r²SCAN predicts that tetragonal TaPt2Cu [No. 139] has a mass density of 17.84 g/cm³, an E_compound − E_competing phases of 23 meV/atom, a cohesive energy of the solid of 6.42 eV atom⁻¹ and an electronic density of states at the Fermi level N(EF) of 0.32 per eV per atom.
r²SCAN gives orthorhombic NaCoGeO4 [No. 36] an average volume per atom of 9.3 Å^3/atom.
r²SCAN+U gives orthorhombic VBr2Cl [No. 70] a magnetic moment of 0.00 Bohr magnetons per atom.
r²SCAN gives trigonal Ca6Y2O9 [No. 162] an average volume per atom of 14.5 Å^3/atom.
HSE gives rhombohedral CsClO3 [No. 160] a computed min. direct gap of 6.90 eV.
r²SCAN gives cubic Ba2YNbO6 [No. 225] a mass density of 6.06 g/cm³, an E_compound − E_competing phases of -68 meV/atom and a cohesive energy of the solid of 6.56 eV atom⁻¹. Experiment gives Ba2YNbO6 (Fm-3m) a density of 6.11 g/cm³.
r²SCAN predicts that cubic Li2AgTl [No. 216] has a magnetic moment of 0.00 Bohr magnetons per atom.
HSE predicts that monoclinic KAsTe2 [No. 15] has a computed min. direct gap of 1.80 eV.
r²SCAN gives orthorhombic RaSrTi2O6 [No. 36] a mass density of 6.19 g/cm³ and a cohesive energy of the solid of 6.29 eV atom⁻¹.
r²SCAN predicts that Li4PdCdGe2 [R3m] has a mass density of 5.41 g/cm³, an E_compound − E_competing phases of 8 meV/atom, a cohesive energy of the solid of 2.84 eV atom⁻¹ and an electronic density of states at the Fermi level N(EF) of 0.27 per eV per atom.
GGA-PBE gives orthorhombic Rb2WO4 [No. 63] an average volume per atom of 23.0 Å^3/atom. In experiments on Rb2WO4 (C2/m), the volume is 20.38 Å³/atom (diffraction).
G0W0 with the Bethe-Salpeter equation (from r²SCAN) predicts that rhombohedral Ba2NH [No. 166] (remark: estimated for the indirect exciton, with the direct one at 1.88 eV) has a computed optical bandgap at the G0W0/BSE level of 1.61 eV.
r²SCAN gives LaRh2Sn2 [P4/nmm] a rigidity modulus of 32 GPa and a Young's modulus of 88 GPa.
r²SCAN predicts that trigonal MoCrReB6 [No. 156] has a magnetic moment of 0.00 Bohr magnetons per atom.
r²SCAN+U gives tetragonal CsK2CrO4 [No. 121] (remark: the magnetic order is undecided) a magnetic moment of 0.12 Bohr magnetons per atom.
HSEsol predicts that monoclinic Ag2PdCl4 [No. 12] has an E_f of -0.61 eV atom⁻¹.
r²SCAN predicts that triclinic Hf3TaO7N [No. 1] has a magnetic moment of 0.00 Bohr magnetons per atom.
GW (G0W0 from r²SCAN) predicts that tetragonal BaBeF4 [No. 88] (start: r²SCAN) has a computed energy gap of 11.94 eV.
r²SCAN gives orthorhombic Ce3Ni2Sn7 [No. 65] a computed energy gap of 0.00 eV.
r²SCAN+D4 predicts that triclinic SiI2ClF5 [No. 1] has an average volume per atom of 23.2 Å^3/atom.
r²SCAN gives cubic SrRuH3 [No. 221] a mass density of 6.04 g/cm³, an E_compound − E_competing phases of 201 meV/atom, a cohesive energy of the solid of 3.45 eV atom⁻¹ and an electronic density of states at the Fermi level N(EF) of 0.26 per eV per atom.
r²SCAN+D4 predicts that monoclinic N2S3O2 [No. 15] has an E_f of -0.15 eV atom⁻¹.
r²SCAN predicts that orthorhombic CaTaS3 [No. 63] has a magnetic moment of 0.05 Bohr magnetons per atom.
r²SCAN+rVV10 gives triclinic CuPuO2(OH)4·2H2O [No. 1] a computed min. direct gap of 0.97 eV.